DFT results

At the PET-OMAD-S (machine-learned potential) level, ZrPtSi2 in Pmn21 shows a Voigt–Reuss–Hill shear modulus of 63.34 GPa and a VRH Young's modulus of 168.1 GPa.
At the DFT-PBE level, orthorhombic HfPtSi2 in Pmn21 shows a lattice parameter a of 4.103 angstrom, a cell length b of 5.770 angstrom, a c of 5.295 angstrom, a ρ of 11.38 g/cm³, a ⟨dNN⟩ of 2.596 angstrom and a shortest Pt nearest-neighbour distance of 2.540 angstrom.
According to DFT-PBEsol, trigonal Mg3Zn5S7Se in P3m1 (biaxially strained by +2% in the (11-20) plane) has a computed minimum direct band gap of 1.424 eV.
At the PET-OMAD-S (machine-learned potential) level, hcp Ag in P63/mmc (-0.5% uniaxial strain along [0001]) shows a lowest zone-centre optic mode frequency (negative when imaginary) of 73.67 cm^-1.
At the DFT-PBE level, trigonal Ba2OTe in P3m1 (remark: doubtful) shows a harmonic mean of the directional hole effective masses of 1.327 m_e.
At the optB88-vdW level, 2H-WSe2 (biaxially strained by +1% in the (0001) plane) (remark: without LO-TO splitting) shows a top zone-centre optical mode of 292 cm^-1. In the lab, unstrained WSe2 (P63/mmc) shows a highest zone-centre phonon of 310 cm⁻¹ (resonant Raman scattering).
According to MACE-MPA-0 (machine-learned potential), Sn3Ge3As8 in R-3m (remark: without LO-TO splitting) has a top zone-centre optical mode of 190 cm^-1.
According to PET-MAD-S 1.6+D3(BJ) (machine-learned potential), rhombohedral ZnSiN2 in R3m has an elastic modulus C44 of 82.57 GPa, an isotropic Poisson ratio (VRH) of 0.279, a longitudinal sound velocity vl (polycrystalline) of 8.157 km s⁻¹, an isotropic aggregate VS of 4.520 km s⁻¹ and a ΘD (elastic) of 688.5 K.
According to DFT (r2SCAN), HfO2 in Pca21 (at 5 GPa) has a me* of 1.78 m_e.
According to DFT-PBE, CuPt-ordered Ga2PAs (biaxially strained by +0.75% in the (0001) plane) (remark: without LO-TO splitting) has a top zone-centre optical mode of 336 cm^-1.
According to SevenNet-l3i5 (machine-learned potential), rhombohedral SrAl2B2O7 in R32 has a mean atomic volume of 14.3 Å^3/atom. Experiment gives it a volume of 13.84 Å³/atom (diffraction).
At the DFT-PBEsol level, PdFe in P4/mmm (on the lattice of NiFe) shows an incompressibility of 476 GPa.
At the DFT (LDA) level, monoclinic Ti2WMoSi4 in Pm (biaxially strained by +1% in the (001) plane) shows a mean atomic volume of 14.1 Å^3/atom.
At the MACE-MPA-0 (machine-learned potential) level, orthorhombic Mo2RuN3 in Cmc21 shows a mean atomic volume of 9.8 Å^3/atom.
At the DFT-PBE level, orthorhombic Ce2CoAgIn in Pmc21 (biaxially strained by +2% in the (100) plane) shows a mean atomic volume of 23.2 Å^3/atom.
At the DFT-PBEsol level, hexagonal MgMn6Sn6 in P6/mmm (-1.5% equibiaxial strain in (0001), other strain components zero) shows a ⟨dNN⟩ of 2.678 angstrom, a shortest Mn nearest-neighbour distance of 2.641 angstrom and a maximum distance from Mn to its first-shell neighbors of 2.719 angstrom.